Calculated properties

Q: What does r²SCAN give for geikielite (MgTiO3) in R-3 (-2.4% uniaxial strain along [1-100])?
A: The lattice constant a is 4.975 Å, the c lattice constant is 13.95 Å, the mass density is 3.940 g cm⁻³, the average nearest-neighbor distance is 1.891 Å, the shortest O–X distance (X in the first shell) is 1.851 Å and the largest O–ligand distance in the first coordination shell is 2.163 Å.
As measured, unstrained MgTiO3 (R-3) has a density of 3.85 g/cm³. As measured, unstrained MgTiO3 (geikielite, R-3) has a = 5.054, c = 13.905 Å (powder, 298 K, after cooling from 890 C, X-ray diffraction).

Q: What does LDA give for W₃Te in #223?
A: The electronic density of states near the Fermi level (within about 0.2 eV) is 0.660 states/eV per atom.

Q: What does PBEsol give for high-pressure clinoenstatite (magnesium metasilicate) (under an applied pressure of 8 GPa) (remark: without LO-TO splitting)?
A: The highest-frequency Γ mode without LO–TO splitting is 1086 cm^-1.
When MgSiO3 (R-3) at ambient pressure is measured, the highest zone-centre phonon is 802 cm⁻¹ (powder, 293 K, Raman spectroscopy).

Task: estimate the r²SCAN result for Pb2ZnSeS2 in C2/c (on the lattice of Pb2SnSeS2) (remark: without LO-TO splitting).
Answer: highest-frequency Γ mode without LO–TO splitting 235 cm^-1

Task: estimate the PBEsol result for BiIr₂Hf₂Sb in #115 (remark: doubtful: the gap is so narrow that the bands may be inverted).
Answer: hole eff. mass (directional harmonic avg.) 0.142 m_0

Q: What does PET-OMat-S (machine-learned potential) give for InRu₂Ti in #225?
A: The polycrystalline longitudinal elastic wave velocity v_l is 5.335 km/s, the v_t (polycrystal) is 2.617 km/s and the elastic-constant Debye temperature T_D is 349.1 K.

Task: estimate the LDA result for PdCa₄ in #221.
Answer: average volume per atom 33.7 Å³/atom

Task: estimate the vdW-DF-cx result for ZnNi₂V in #123.
Answer: electronic density of states near the Fermi level (within about 0.2 eV) 0.659 states/eV per atom and mean Fermi velocity ⟨v_F⟩ 3.718 10⁵ m/s

Task: estimate the PBEsol result for LiTlC in F-43m.
Answer: polycrystalline shear modulus in the Voigt-Reuss-Hill approximation 56.70 GPa, Young's modulus E in the Hill approximation 138.2 GPa, C11 186.3 GPa, C12 29.64 GPa, C44 45.56 GPa and Poisson's ratio (Voigt–Reuss–Hill average) 0.219

Task: estimate the PBEsol result for SrPdO3 in C2/m.
Answer: lowest optical-branch frequency at the BZ center (negative for an imaginary mode) 70.02 cm^-1, ε_∞ (isotropic average) 5.906 and static refractive index n(0) averaged over directions 2.430

Q: What does PET-MAD-S 1.6 (machine-learned potential) give for ZrNbAl3Ga in R3m?
A: The incompressibility is 130 GPa.

Task: estimate the rVV10 result for Pt₂HfTe₆ in #148 (remark: without LO-TO splitting).
Answer: highest-frequency Γ mode without LO–TO splitting 158 cm^-1

Task: estimate the r²SCAN result for In₆NP₄As in #156.
Answer: lattice constant a 4.098 Å, c lattice constant 20.15 Å, mass density 5.110 g cm⁻³ and average nearest-neighbor distance 2.468 Å

Task: estimate the HSE06 result for Cd₄SeS₂Te in #8.
Answer: frequency of the highest optical mode at Γ in the computed cell 258.9 cm^-1

Task: estimate the PBEsol result for Sn2SeS3 in R-3m (+2.4% biaxial strain in the (0001) plane, other dimensions held).
Answer: lowest optical-branch frequency at the BZ center (negative for an imaginary mode) 53.87 cm^-1

Task: estimate the BLYP result for Sn₂AuNi₂ in #156 (under an applied pressure of 6 GPa).
Answer: average volume per atom 17.9 Å³/atom

Task: estimate the LDA result for ZrY₃O in #221 (remark: without LO-TO splitting).
Answer: highest-frequency Γ mode without LO–TO splitting 345 cm^-1

Task: estimate the PET-OMAD-S (machine-learned potential) result for Pb2CdSe3 in P-3m1.
Answer: average volume per atom 26.2 Å³/atom

Q: What does GW (G₀W₀@HSE06) give for InSb₃STe₃Se₂ in #8?
A: The calculated bandgap is 0.94 eV.

Task: estimate the r²SCAN result for Ra₂NaO₆I in #225.
Answer: calculated bandgap 3.03 eV

Task: estimate the PBEsol result for SnSrN in #129.
Answer: ρ(300 K) 16.0 μΩ cm

Q: What does MS0 give for ordered Hf₀.₅Zr₀.₅O₂ in #88?
A: The average volume per atom is 11.2 Å³/atom.

Q: What does rVV10 give for HfTe2S in P21/m?
A: The average volume per atom is 26.4 Å³/atom.

Q: What does r²SCAN give for NiHf₄ in #87 (under an applied pressure of 6 GPa)?
A: The electronic density of states near the Fermi level (within about 0.2 eV) is 1.166 states/eV per atom.

Task: estimate the HSE06 result for Ti2PdAg in Fm-3m (remark: without LO-TO splitting).
Answer: highest-frequency Γ mode without LO–TO splitting 215 cm^-1

Task: estimate the r²SCAN result for BaSrIn4S4Se4 in C222 (at 4 GPa) (remark: without LO-TO splitting).
Answer: highest-frequency Γ mode without LO–TO splitting 366 cm^-1

Task: estimate the TASK result for Zr₂Hf₂S₃Se₅ in #156.
Answer: hole eff. mass (directional harmonic avg.) 0.327 m_0

Task: estimate the r²SCAN result for Cu₃Zn₅ in #123.
Answer: calculated bandgap 0.00 eV

Q: What does PET-OMat-S (machine-learned potential) give for Zn₂CdMgBa₂Se₆ in #12?
A: The average volume per atom is 27.1 Å³/atom.

Q: What does MS1 give for Ti₂Mg₂SrO₇ in #44 (under an applied pressure of 8 GPa)?
A: The average volume per atom is 10.6 Å³/atom.

Q: What does rSCAN give for InTi₃Si₂ in #123 (same cell size and shape as Ti₃InAl₂)?
A: The electronic density of states near the Fermi level (within about 0.2 eV) is 0.626 states/eV per atom.

Task: estimate the AK13 result for ZrTi2O6 in Cm.
Answer: calculated bandgap 3.32 eV